Formula; Symmetry; Case; Method; Remark; Total magnetic moment per atom [μ_B/atom]; lab value
TiCo4Cu3; I4/mmm; -; optB88-vdW; -; 0.6; -
CaFe2Si2; I4/mmm; -2% [100] uniaxial strain; HSE06; -; 1.1; -
MoNiAl; P-6m2; -; LDA (VWN); doubtful; 0.0; -
VIn3O4Cl4; Fmm2; -; r²SCAN0; -; 0.2; -
ZrCo2As2; I4/mmm; -; TPSS; -; 0.3; -
LaMnNbO6; P312; -; r2SCAN; -; 0.3; -
MnSnN2; I-42d; -; LAK; not the ground state; 1.2; -
V3GaO8; Cm; -3.6% uniaxial deformation along [010], cell otherwise fixed; r²SCAN+D3(BJ); -; 0.2; -
Gd2Mn2Si5Ge; Amm2; -; PBEsol; -; 1.4; -
MnSn2; I4/mcm; -; r²SCAN+SOC; -; 1.2; -
PbFeO3; Pm-3m; -; HSE06; -; 0.8; -
isoferroplatinum (FePt3); -; -; rVV10; not the ground state; 1.1; FePt3 (disordered fcc, Fm-3m): saturation moment per atom = 1 μB (disordered by cold working, low temperature)
NbVRh2Pt2Zn2; C222; -; r2SCAN; -; 0.1; -
Mn2AlIn3; Fmmm; -; HSE06; -; 1.2; -
2H-VSe2; -; -; rVV10; -; 0.3; -
Rb2LiMoF6; Fm-3m; -; r²SCAN+D3(BJ); -; 0.3; -
Ruddlesden-Popper Sr3Fe2O6; I4/mmm; -; MS0; not the ground state; 0.6; -
L12 Mn3Ge; -; -; PBEsol; -; 1.2; Mn3Ge (D0_22, I4/mmm): saturation moment per atom = 0.23 μB (298 K, composition Mn3.4Ge)
FeN4; P-1; biaxially strained by -2% in the (001) plane; HSE06; -; 0.0; -
Cd2MnICl5; Cm; -; HSE06; -; 0.6; -
Hf2TaMoS4Se4; C2/m; -; PBEsol+SOC; not the ground state; 0.0; -
HfMoS2Te2; P-3m1; -; rVV10; -; 0.4; -
Fe2Ga2S5; P-3m1; +1.2% [11-20] uniaxial strain; rVV10; not the ground state; 0.8; -
SrVF6; R-3m; -1% biaxial strain in the (11-20) plane; LDA+U; -; 0.1; -
L12 PtNi3; -; biaxially strained by +0.5% in the (001) plane; r²SCAN+rVV10; -; 0.7; "unstrained PtNi3 (Cu3Au type (L1_2), ordered, Pm-3m): saturation moment per atom = 0.38 μB (annealed, ordered; extrapolated to 0 K)"
BaFeO3; Pm-3m; -2.25% equibiaxial strain in (001), other strain components zero; HSE06; -; 0.8; unstrained BaFeO3 (cubic perovskite, Pm-3m): saturation moment per atom = 0.7 μB (powder, in a saturating field, magnetisation)
Cr2MoFe; R-3m; -; r2SCAN; doubtful; 0.0; -
Hf2VN3; Immm; -; HSE06; -; 0.4; -
Heusler VFe2Si; -; at 7.5 GPa; LDA; -; 0.2; -
HfRuVN3; Imm2; at the lattice parameters of HfTiVN3; r2SCAN; -; 0.3; -
MnFeInGa; Pmmm; biaxially strained by -3% in the (010) plane; optB88-vdW; -; 1.2; -
Nd2O3; C2/m; -; mBEEF; -; 0.0; -